InGa2AlO6 (R3), +3% uniaxial strain along [0001], other dimensions held
functional: DFT-PBEsol
average electron effective mass: 0.24 m0

CuAu-ordered Ga$_{0.5}$Al$_{0.5}$N (No. 115)
functional: DFT-PBEsol
lowest zone-center optical phonon frequency (negative if imaginary): 252.3 cm^-1
ε$_{∞}$ (isotropic average): 5.208
lab value: Ga0.5Al0.5N (alloy, P63mc): electronic permittivity = 4.4 (film, in the basal plane, infrared ellipsometry)